Simulation summary

PET-OMAD-S (machine-learned potential) gives ZnGa2Se4 [P-42m] a formation energy of -0.61 eV/atom. r2SCAN meta-GGA gives Nb2AgRuIr2Cu2 [Pmmm] (1 + 1 superlattice) a mean distance from Ag to its 12 nearest neighbours of 2.753 Å. HSE06 hybrid DFT predicts that Ag<sub>2</sub>CaSrAs<sub>2</sub> [#164] has a hole mass (harmonic mean over directions) of 0.063 m_e. SevenNet-l3i5 (machine-learned potential) predicts that ferroelectric TaLiO<sub>3</sub> [#161] has a volume of 10.9 Å³/atom. As measured, TaLiO3 (R3c) has a volume of 10.57 Å³/atom (293 K, diffraction).